Calculations on an ultrathin sheet of hexagonal boron phosphide (BP) (P6<sub>3</sub>/mmc) (thickness of 2 layers) with r2SCAN yield an E<sub>vac</sub> − E<sub>VBM</sub> of 5.38 eV.
Calculations on a rutile titanium dioxide(100) slab (6.9 Å slab) with r2SCAN yield an E<sub>vac</sub> − E<sub>VBM</sub> of 8.20 eV. Experiment gives TiO2 (P42/mnm) an ionisation energy of 8.2 eV ((110) face).